When Mo2TiV (F-43m) is calculated with PBE, the average volume per atom is 15.2 Å3/atom.

Experiment gives BaS3Ta (P63/mmc) a volume of 23.31 Å³/atom (diffraction). We ran PBE on BaS3Ta (P63/mmc) and found that its average volume per atom is 23.8 Å3/atom.

We ran optB86b-vdW on H3Br3O2 (P1) and found that its average volume per atom is 21.2 Å3/atom.

We ran r²SCAN+U on Li2O7V3 (P1) and found that its average volume per atom is 10.3 Å3/atom.

When Cs3NiO3 (Cmcm) is calculated with r2SCAN, the average volume per atom is 25.0 Å3/atom.

When O5Pa2 (Pbam) is calculated with r2SCAN, the average volume per atom is 16.6 Å3/atom.

We ran r2SCAN on Fe8TiZr3 (R3m) and found that its average volume per atom is 14.5 Å3/atom.

Measurements on BaTe (Fm-3m) find a volume of 42.62 Å³/atom (diffraction). When BaTe (F-43m) is calculated with r2SCAN, the average volume per atom is 59.9 Å3/atom.